Calculated properties

According to DFT (r2SCAN), orthorhombic perovskite YGaO₃ has a volume per atom of 11.0 Å^3/atom.
According to DFT (r2SCAN), Sr₃LaNi₄H₁₂ (Im-3m, no. 229) has a volume per atom of 9.8 Å^3/atom.
According to DFT (r2SCAN), ScSe₂ (C2/m, no. 12) has a volume per atom of 23.2 Å^3/atom.
According to r2SCAN+D4, Pt₂Te₃ (P6₃/mmc, no. 194) has a volume per atom of 23.5 Å^3/atom. When Pt2Te3 (R-3m) is measured, the volume is 23.54 Å³/atom (diffraction).
According to DFT (r2SCAN), HgZn₂Se₃ (Cc, no. 9) has a volume per atom of 24.8 Å^3/atom.
At the r2SCAN+rVV10 level, Lu₃Sb₂Te₃ (I4/mmm, no. 139) shows a volume per atom of 28.5 Å^3/atom.
According to r2SCAN+rVV10, Zn₂GeAs₂I₂ (P-4m2, no. 115) has a volume per atom of 27.8 Å^3/atom.
According to DFT (PBEsol), zirconium carbosulfide MAX phase has a volume per atom of 15.0 Å^3/atom. As measured, it has a volume of 15.12 Å³/atom (diffraction).
At the r2SCAN+U+rVV10 level, Cu₂SiO₃ (Pmmn, no. 59) shows a volume per atom of 10.4 Å^3/atom.
According to DFT (r2SCAN), Hf₄Ru₇As₆ (Amm2, no. 38) has a volume per atom of 16.3 Å^3/atom.
At the DFT (r2SCAN) level, LuNi2CuZn2 (Cmmm) shows a volume per atom of 14.3 Å^3/atom.
At the DFT (r2SCAN) level, PbSi (F-43m) shows a volume per atom of 29.9 Å^3/atom.
According to DFT (r2SCAN), TiSn3Ge4O16 (P2) has a volume per atom of 10.2 Å^3/atom.
According to r2SCAN+rVV10, MoS4 (P2/m) has a volume per atom of 21.8 Å^3/atom.
According to DFT (r2SCAN), B20 PdGa has a volume per atom of 14.8 Å^3/atom. In the lab, it shows a volume of 14.68 Å³/atom (295 K, diffraction).
According to DFT (r2SCAN), ScAsS (P4/nmm, no. 129) has a volume per atom of 19.9 Å^3/atom.